DFT results

compound  symmetry  case  functional  remark  result  experiment
Hf₂Zr₂CN₃  P4mm  -  BLYP  -  electronic density of states near the Fermi level (within about 0.2 eV) 0.314 states/eV per atom  -
HfIn₃  Fmmm  -  hybrid DFT (HSE06)  -  calculated bandgap energy 0.0 eV  -
Mg₃CdO₄  C2/m  -  HSE06+BSE  -  refractive index n at 589 nm with electron-hole interaction 1.952  -
BeHg₃Te₃S  R3m  -  r²SCAN+SOC  -  CBM effective mass 0.07 m0  -
CdTiTeO₆  P312  -  r²SCAN+rVV10  -  calculated bandgap energy 2.6 eV  -
K₂Ba₂BiSb  P4̄m2  -  DFT (PBEsol)  -  average volume per atom 46 A^3/atom  -
LaRh₂B₂O  I4/mmm  -  MACE-MPA-0 (machine-learned potential)  -  B_0 193 GPa  -
rutile SnO2  P42/mnm  -2% uniaxial strain along [001]  hybrid DFT (HSE06)  -  calculated direct gap E_g,dir 3.053 eV; strain energy per atom 5.577 meV per atom; longitudinal stress in uniaxial tension (+) or compression (−) -7.189 GPa  unstrained SnO2 (P42/mnm): band gap 3.6 eV (300 K, optical)
BaPtWO₆  P312  -  evGW@r²SCAN  -  calculated direct gap E_g,dir 4.025 eV  -
TiNb  Imma  -  DFT (r2SCAN)  -  calculated density 6.660 g/cm^3; mean nearest-neighbour distance 2.709 Å; lattice parameter a 3.302 Å; lattice parameter b 4.782 Å; unit-cell parameter c 8.891 Å; ⟨d_NN⟩ (Nb site, 2-fold coordination) 2.640 Å  -
W₄C₂SiGe  P6̄m2  -  hybrid DFT (HSE06)  -  B_0 268 GPa  -
GaAl4N5  I4/m  +1% uniaxial strain along [001]  DFT (PBEsol)  -  lowest optical-branch frequency at the BZ center (negative for an imaginary mode) 240.9 cm^-1; mean κ_lat (T = 300 K) 26.21 W/m·K; lattice contribution to the thermal conductivity normal to the c axis at 300 K 26.89 W/m·K; κ_ph ∥ c at 300 K 24.86 W/m·K; isotropic average of the lattice thermal conductivity tensor at 300 K in the absence of isotopic disorder 26.36 W/m·K  -
ZrSe₂Cl₂  P1̄  -  HSE06+D3  -  calculated bandgap energy 2.2 eV  -
FrLaS₂  P6₃/mmc  -  PET-MAD-S 1.6+D3(BJ) (machine-learned potential)  -  lowest optical-branch frequency at the BZ center (negative for an imaginary mode) 30.84 cm^-1  -
ZrRhAl2  P4/mmm  -  RPA@r²SCAN  -  formation energy -0.6 eV/atom  -
TaHfC  P1̄  -  hybrid DFT (HSE06)  -  calculated bandgap energy 0.0 eV  -
Cu₂HgSiS₄  Pc  -  hybrid DFT (HSE06)  -  shortest center-to-vertex distance in the Hg coordination polyhedron 2.530 Å; longest center-to-vertex distance in the Hg coordination polyhedron 2.562 Å  -
MgMoCu₂  P4/mmm  -  PET-OMat-S (machine-learned potential)  -  lowest optical-branch frequency at the BZ center (negative for an imaginary mode) 134.5 cm^-1  -
Ga₂AlP₂As  Cm  -  DFT (PBEsol)  -  static relative permittivity 13  -
HfZrAsP  P6₃mc  -  MS2  -  electronic density of states near the Fermi level (within about 0.2 eV) 0.238 states/eV per atom  -
Al₃Si  Pm3̄m  -  hybrid DFT (HSE06)  doubtful: it includes the strain energy of another functional's geometry  formation energy 0.1 eV/atom  -
magnesium telluride  R3m  ε_biax = +0.5% in the (0001) plane  hybrid DFT (HSE06)  -  calculated bandgap energy 3.2 eV  unstrained MgTe (phase not stated): band gap 3.6 eV
CrSiTe3  R-3  +0.8% uniaxial strain along [1-100]  PET-OMat-S+D3(BJ) (machine-learned potential)  -  lowest optical-branch frequency at the BZ center (negative for an imaginary mode) 81.76 cm^-1  -
CoCu₅Al₆  C2/m  -  DFT (r2SCAN)  -  electronic density of states near the Fermi level (within about 0.4 eV) 0.221 states/eV per atom; maximum zone-centre phonon frequency ω_max of the modelled cell 348.6 cm^-1  -